Computed values

[r²SCAN] ScAuGe (P63mc), +1% uniaxial strain along [11-20]: computed energy gap = 0.00 eV
[WC] BiO8V2Y (#119): computed energy gap = 2.78 eV [experiment: Bi0.5Y0.5VO4 (alloy, I41/amd): band gap 2.7 eV (diffuse reflectance onset)]
[GGA-PBEsol] indium sulfide (#44): computed energy gap = 0.70 eV [experiment: In2S3 (β, I41/amd): band gap 2.0 eV (direct)]
[LDA] ordered NiMo0.5W0.5Ge2Si2 (#21): computed energy gap = 0.00 eV